| Formula | Symmetry | Case | Functional | Remark | Result | expt. |
|---|---|---|---|---|---|---|
| alpha-MnSO4 | - | - | r2SCAN meta-GGA | - | lattice constant a 5.282 Å; lattice constant b 8.063 Å; lattice constant c 6.802 Å | a = 5.267, b = 8.046, c = 6.848 Å (diffraction, on the paper's own axes) |
| NaCl-type KI | - | geometry from r2SCAN plus rVV10 nonlocal correlation | LC-ωPBE | - | calculated band gap 9.89 eV | band gap 6.0 eV (rocksalt) |
| beta′-CuZn | - | - | PBE+D3 | - | elastic constant C33 144 GPa; elastic constant C44 102 GPa; elastic constant C66 102 GPa | C44 82.4 GPa (bcc, single crystal, ordered) |
| ZnMn2O4 | I41/amd | - | DFT (PBE) | - | volume 11.1 Å³/atom | volume 10.80 Å³/atom (diffraction) |
| Ca2CuO3 | Immm | - | r2SCANh, Reuss's bound, as under hydrostatic pressure | - | bulk modulus 123 GPa | - |
| CsCl-type TlCl | - | - | PBE0 | without LO-TO splitting | top optical phonon 27 cm-1 | zone-centre TO phonon 7.5 meV (CsCl type, 4 K) |
| rhombohedral CsGeBr3 | R3m | - | r2SCAN+D3 | - | calculated band gap 1.32 eV | - |
| KAg2SbS3 | P-1 | on the r2SCAN structure | DD-RSH-CAM with spin-orbit coupling | - | calculated least direct gap 3.15 eV | - |